HSE06 run on monoclinic CdS4Sb2 (C2/m) finished: theoretical Eg (direct) = 2.03 eV
HSE06 run on cubic RuSeTe (P213) finished: theoretical Eg (direct) = 1.37 eV, theoretical band gap including spin-orbit coupling = 1.12 eV
HSE06 run on MgGeBr4 (R-3m) finished: theoretical Eg (direct) = 3.37 eV
HSE06 run on rhombohedral Hg2NiO6Te (R-3) finished: theoretical Eg (direct) = 1.92 eV, ρ = 9.58 g/cc, signed distance to the hull of all other phases (positive above) = 70 meV atom⁻¹
HSE06 run on orthorhombic BaCu2Se4Sn (Ama2) finished: theoretical Eg (direct) = 1.57 eV; vs experimental value: band gap 1.8 eV
HSE06 run on monoclinic AsCdPSi (Cc) finished: theoretical Eg (direct) = 1.83 eV, theoretical band gap including spin-orbit coupling = 1.81 eV, ρ = 4.54 g/cc, signed distance to the hull of all other phases (positive above) = 3 meV atom⁻¹
HSE06 run on HfMo2O8 (P-31c) finished: theoretical Eg (direct) = 4.76 eV, theoretical band gap including spin-orbit coupling = 4.60 eV
HSE06 run on monoclinic S2Sb (C2/m) finished: theoretical Eg (direct) = 1.83 eV
r²SCANh run on Fe3Si2O8 (P21/c) finished: theoretical Eg (direct) = 1.04 eV, ρ = 4.13 g/cc, signed distance to the hull of all other phases (positive above) = 65 meV atom⁻¹; vs experimental value: density 4.09 g/cm³ (laihunite)
HSE06 run on In4AsP3 (Amm2) finished: theoretical Eg (direct) = 1.11 eV
r²SCANh run on alpha-AgGaO2 (R-3m) finished: theoretical Eg (direct) = 3.23 eV, theoretical band gap including spin-orbit coupling = 1.88 eV, ρ = 7.32 g/cc, signed distance to the hull of all other phases (positive above) = -57 meV atom⁻¹; vs experimental value: band gap 2.5 eV (3-layer polytype, powder, diffuse reflectance); AgGaO2 (Pna21): band gap 2.19 eV (powder)
HSEsol run on triclinic MoO28Ti4V7 (P1) finished: theoretical Eg (direct) = 1.58 eV, ρ = 2.91 g/cc, signed distance to the hull of all other phases (positive above) = 19 meV atom⁻¹